Calculated properties

crystal, space group, case, theory, remark, result, expt.
Sc2CS, P-4m2, -, PBEsol, without LO-TO splitting, highest zone-center phonon 555 cm-1, -
CsLi2Cl3, P-4m2, on the lattice of CsLi2Br3, r2SCAN+SOC, doubtful, hole mass (harmonic mean over directions) 2.928 m_e, -
Sb4MnSe8, #166, "+2.4% biaxial strain in the (0001) plane, other dimensions held", PBEsol, -, mean distance to the nearest neighbour 2.723 Å; shortest distance from Sb to its first shell of neighbours 2.823 Å; longest distance from Sb to its first shell of neighbours 2.919 Å, -
InAl2N2Sb, #156, -, revTPSS, -, density of states within about 0.2 eV of the Fermi level 0.226 states/eV per atom, -
tetragonal double perovskite Cs2AgAuCl6, -, +0.8% uniaxial strain along [001], PET-OMat-S (machine-learned potential), -, volume 32.4 Å³/atom, unstrained Cs2AgAuCl6 (I4/mmm): volume 29.98 Å³/atom (diffraction)
Fe2Co3Ge, #12, -, PBEsol, -, density of states within about 0.2 eV of the Fermi level 0.949 states/eV per atom; spin polarisation near the Fermi level -50.98 %; largest spin moment on one atom 2.484 μB, -
CaYCu2Ga4, #38, -, MS0, doubtful: it includes the strain energy of another functional's geometry, formation energy -0.51 eV/atom, -
Sb3Ga3N5As, #156, at 1 GPa, HSE06+D3(BJ), -, calculated band gap 0.00 eV, -
Cu3Co4Ru, Cm, on the lattice of Rh3Co4Ru, r2SCAN, -, magnetic moment 1.10 μB/atom, -
GeNiSi, #62, -, LDA, -, density of states within about 0.4 eV of the Fermi level 0.319 states/eV per atom, -
Pd5Sn, #12, on the lattice of Au5Sn, PBEsol+DMFT, -, calculated band gap 0.00 eV, -
LiH3NCl, #4, -, DD-RSH-CAM, -, calculated band gap 9.02 eV, -
Y4SnBiS2, #10, -, r2SCAN, -, density 5.974 g/cm³; mean distance to the nearest neighbour 2.912 Å; lattice constant a 7.241 Å; lattice constant b 4.183 Å; lattice constant c 7.275 Å; β of the conventional cell 109.5 °, -
Mg2LaTaO6, #12, -, HSE06, -, electron effective mass 0.58 m_e, -
Ge6Si3C, #160, -, vdW-DF3-opt1, -, density of states within about 0.2 eV of the Fermi level 0.058 states/eV per atom, -
C2H7NS, #9, -, r2SCAN+rVV10, -, hole mass (harmonic mean over directions) 1.295 m_e, -